Calculated properties

PbSi5N8 in Pm, no. 6
functional: PET-OMat-S (machine-learned potential)
minimum optical phonon frequency ω_min at the Γ point (imaginary modes negative): 74.25 cm⁻¹

ordered Mg0.5Zn0.5O in P3m1, no. 156, -1.5% biaxial strain in the (0001) plane
functional: PBEsol
minimum optical phonon frequency ω_min at the Γ point (imaginary modes negative): 124.5 cm⁻¹
direction-averaged optical dielectric constant: 3.775

antiperovskite Ca3NBi in Pm-3m, no. 221
functional: r2SCAN
minimum optical phonon frequency ω_min at the Γ point (imaginary modes negative): 101.3 cm⁻¹

Ga2PSb in P-4m2
functional: PBEsol+D3(BJ)
minimum optical phonon frequency ω_min at the Γ point (imaginary modes negative): 61.69 cm⁻¹

CoSrAsO2 in P4/mmm, no. 123
functional: PET-OMat-S (machine-learned potential)
minimum optical phonon frequency ω_min at the Γ point (imaginary modes negative): -145.7 cm⁻¹

WMo in Cmmm, -2.4% biaxial strain in the (001) plane
functional: WC
minimum optical phonon frequency ω_min at the Γ point (imaginary modes negative): 145.3 cm⁻¹

AlNiTiCo in Pmmm, no. 47
functional: EAM (force field)
minimum optical phonon frequency ω_min at the Γ point (imaginary modes negative): -64.64 cm⁻¹

PbCd2Se3 in I-4m2, no. 119
functional: PBEsol
minimum optical phonon frequency ω_min at the Γ point (imaginary modes negative): 21.21 cm⁻¹

ordered Sc0.5In0.5N in P4/mmm, no. 123, -1% uniaxial strain along [100]
functional: PET-MAD-S 1.6 (machine-learned potential)
minimum optical phonon frequency ω_min at the Γ point (imaginary modes negative): 169.5 cm⁻¹

CuAu-I ordered In0.5Ga0.5As in P-4m2, no. 115
functional: PET-MAD-S 1.6 (machine-learned potential)
minimum optical phonon frequency ω_min at the Γ point (imaginary modes negative): 66.45 cm⁻¹

LaB6 (lanthanum hexaboride) in Pm-3m, no. 221
functional: PBE
minimum optical phonon frequency ω_min at the Γ point (imaginary modes negative): 183.0 cm⁻¹

LuF3 (lutetium trifluoride) in P-3m1, no. 164, +1.5% shear strain between [1-100] and [11-20]
functional: PBEsol
minimum optical phonon frequency ω_min at the Γ point (imaginary modes negative): 126.0 cm⁻¹
direction-averaged optical dielectric constant: 2.473
directionally averaged long-wavelength refractive index: 1.572
measured: unstrained LuF3 (Pnma): electronic permittivity 2.367 (along b, 295 K, polarized infrared reflectance), refractive index 1.525 (at 589 nm, only one index listed)

In4AsN3 in P-43m, +2.25% uniaxial strain along [111]
functional: GFN1-xTB (tight binding)
minimum optical phonon frequency ω_min at the Γ point (imaginary modes negative): 47.61 cm⁻¹

CuAl2 in P-3m1, no. 164, +1.5% uniaxial strain along [1-100]
functional: r2SCAN
minimum optical phonon frequency ω_min at the Γ point (imaginary modes negative): 161.5 cm⁻¹

NbGaC2 in P63mc, no. 186, -1.5% biaxial strain in the (11-20) plane
functional: PBEsol
minimum optical phonon frequency ω_min at the Γ point (imaginary modes negative): 81.86 cm⁻¹

TiO2 (titania) in P42/mnm, no. 136, on the lattice of GeO2
functional: LDA
minimum optical phonon frequency ω_min at the Γ point (imaginary modes negative): -94.88 cm⁻¹
direction-averaged optical dielectric constant: 7.940
directionally averaged long-wavelength refractive index: 2.818
measured: unstrained TiO2 (rutile, P42/mnm): electronic permittivity 7.37 (weighted mean over directions), refractive index 2.584 (at 618 nm)